First-principles data

Cu2CdSnS2Se2 [C2], +1.5% biaxial strain in the (001) plane; GGA-PBEsol; cell volume per atom 22.6 A^3/atom
cubic MoPbO$_4$ [P2$_1$3, no. 198]; GGA-PBEsol; cell volume per atom 16.4 A^3/atom; vs experiment: MoPbO4 (I41/a): volume = 14.88 Å³/atom (diffraction)
orthorhombic Te [Fmmm, no. 69]; vdW-DF; cell volume per atom 35.7 A^3/atom; vs experiment: Te (P3121): volume = 33.99 Å³/atom (diffraction)
tetragonal Mg$_2$PbSiSb$_4$ [I$\bar{4}$, no. 82]; r2SCAN meta-GGA; cell volume per atom 33.2 A^3/atom